TiIrCu [Cmcm, #63] (at a pressure of 5 GPa) was studied in v2-sregTM, where its density of states within about 0.2 eV of the Fermi level equals 0.360 states/eV per atom.

Within r²SCAN, diiron boride (Fe₂B) [C2/m, #12] is found to have a density of states within about 0.2 eV of the Fermi level of 0.453 states/eV per atom, a spin polarisation near the Fermi level of -37.47 % and a largest spin moment on one atom of 2.463 μB. In the lab, Fe2B (tetragonal CuAl2-type, I4/mcm) shows an ordered moment of 1.9 μB (for Fe).